compound  symmetry  case  theory  result  measured
HgTe  F-43m  -  DFT-PBEsol  volume per atom 34.5 Å^3/atom  volume = 33.85 Å³/atom (diffraction)
HfTi3  P4/mmm  (110) surface, 4.2 Å film  DFT-PBE  average nearest-neighbor distance ⟨d_NN⟩ 2.719 angstrom; slab thickness between the outermost nuclei 2.042 angstrom; minimum distance between any two atoms 2.672 angstrom  -
Ga2Se2S  P1  -  optB86b-vdW  calculated widest band gap in the vicinity of the Fermi level 1.028 eV; calculated highest occupied to lowest unoccupied eigenvalue gap 1.028 eV  -
AgAu  P63/mmc  -  EAM (force field)  volume per atom 16.8 Å^3/atom  -
ordered In0.75Ga0.25Se0.75S0.25  P3m1  Ge replacing In (Ge_{In}) (site 2 of 3), 1 in 12  PET-OMat-S+D3(BJ) (machine-learned potential)  ΔE_sub 0.96 eV  -
Pt2Mo-type VNi2  -  (110) facet, 10.2 Å film  DFT-PBEsol  surface energy per unit area 2.59 J m⁻²  -
NaLiTaNbO6  R3  -  SevenNet-0 (machine-learned potential)  G_VRH 49.59 GPa; Young's modulus E in the Hill approximation 126.1 GPa; elastic tensor component C11 163.3 GPa; elastic tensor component C12 45.91 GPa; elastic tensor component C13 56.65 GPa; elastic tensor component C33 186.2 GPa  -
pyrite-type PdSe2  -  (001) facet, 6.2 Å film  DFT-PBE  N(E) within ~0.2 eV of E_F 0.244 states/eV per atom  -
TaVC  P3m1  -  DFT-PBEsol  elastic tensor component C33 476.4 GPa; elastic tensor component C44 100.2 GPa  -
InGa3Al2P6  P1  -  DFT-HSE06  calculated E_g 2.33 eV  -
PbRuO4  P-421m  (100) facet, 9.5 Å film  DFT-PBEsol  work function Φ 5.36 eV  -
TiPt2PdSi4  Pm  Sb replacing Si (Sb_{Si}) (site 1 of 4), 6.25% Sb  DFT (LDA)  N(E) within ~0.4 eV of E_F 0.518 states/eV per atom  -